First-principles data

Compound, Symmetry, Case, Functional, Remark, Cell volume per atom [Å^3/atom], observed
antifluorite Li₂Se, -, -, PBE+D3, -, 16.7, volume 18.05 Å³/atom (diffraction)
Pb₂RbCl₅, P2₁/c, -, LDA, -, 25.9, -
Pt₃Ta, P2₁/m, -, optB86b-vdW, -, 15.7, volume 15.35 Å³/atom (diffraction)
BiO₄I, Pca2₁, -, LDA, -, 14.0, "volume 14.96 Å³/atom (296 K, diffraction)"
α-Na2B4O7, P-1, -, "PET-OMATPES (a learned potential that was trained on r2SCAN), at its own relaxed structure and not DFT's", -, 11.1, volume 10.13 Å³/atom (diffraction)
Lu₇CsS₁₁, Cmce, -, r2SCAN+rVV10, -, 24.8, "volume 25.13 Å³/atom (293 K, diffraction)"
Al₂Fe₃Si₄, Cmcm, -, HSE06+D3, -, 11.6, "volume 12.81 Å³/atom (293 K, diffraction)"
Ca₄GdO₁₀B₃, Cm, -, PBE+D3, -, 12.5, volume 12.49 Å³/atom (diffraction)
ErAu2, I4/mmm, -, LAK, -, 21.6, volume 19.94 Å³/atom (diffraction)
CdSiP₂, I4̄2d, -, LAK, -, 21.9, -
CsGdCdSe3, Cmcm, -, r2SCAN+D3, -, 31.6, "volume 31.48 Å³/atom (153 K, diffraction)"
B2 CsI, -, -, "PET-OMATPES (a learned potential that was trained on r2SCAN), at its own relaxed structure and not DFT's", -, 48.6, volume 47.62 Å³/atom (diffraction)
WCaSr₂O₆, P2₁/c, -, PBE, -, 14.2, "volume 13.84 Å³/atom (293 K, diffraction)"
frohbergite (FeTe₂), -, -, LAK, -, 27.8, volume 21.44 Å³/atom (diffraction)
CeOs4P12, Im-3, -, revPBE, -, 15.9, -
PtLa, Cmcm, -, r²SCAN, -, 25.4, -
rock-salt NaCl, Fm-3m, on the r2SCAN structure, AFQMC, "in a supercell of 8 atoms, carried to the infinite crystal by the RPA", 21.8, volume 22.19 Å³/atom (diffraction)
Sn₃CdCs₂Se₈, P2₁2₁2₁, -, r²SCAN, -, 35.4, "volume 33.44 Å³/atom (293 K, diffraction)"
bromargyrite (AgBr), -, -, vdW-DF2, -, 27.5, volume 24.04 Å³/atom (diffraction)
InLi, Fd3̄m, -, r2SCAN+rVV10, -, 19.6, volume 19.53 Å³/atom (diffraction)
AlB2-type ErSi₂, -, -, PBE, -, 18.7, -
PrAs, Fm3̄m, -, LDA, -, 26.4, volume 26.96 Å³/atom (diffraction)
tetragonal WSi2, I4/mmm, -, HSEsol, -, 13.2, volume 13.48 Å³/atom (diffraction)
calcite-type VBO3, R-3c, -, BEEF-vdW, -, 9.2, volume 8.64 Å³/atom (diffraction)
MgCu2-type Fe₂Y, -, -, r2SCAN+D3, -, 16.3, -
Ni3Sn-type InSc₃, -, -, HSE06, -, 23.2, volume 23.13 Å³/atom (diffraction)
orthorhombic InLiS₂, -, -, r2SCAN+D4, -, 22.6, volume 22.43 Å³/atom (diffraction)
rock-salt LaSe, -, -, "PET-OMat (a learned potential that was trained on PBE), at its own relaxed structure and not DFT's", -, 28.4, volume 27.60 Å³/atom (diffraction)
Pd₂Si, P6̄2m, -, OFR2, -, 14.0, volume 13.94 Å³/atom (diffraction)
Cu2MgSiS4, Pmn21, -, r2SCAN0, -, 18.8, "volume 18.83 Å³/atom (293 K, diffraction)"
Mo₃Mn₂O₈, P6₃mc, -, r²SCAN, -, 11.4, "volume 11.48 Å³/atom (293 K, diffraction)"
KOH, P2₁/c, -, "PET-MAD (a learned potential that was trained on r2SCAN), at its own relaxed structure and not DFT's", -, 13.6, volume 14.04 Å³/atom (diffraction)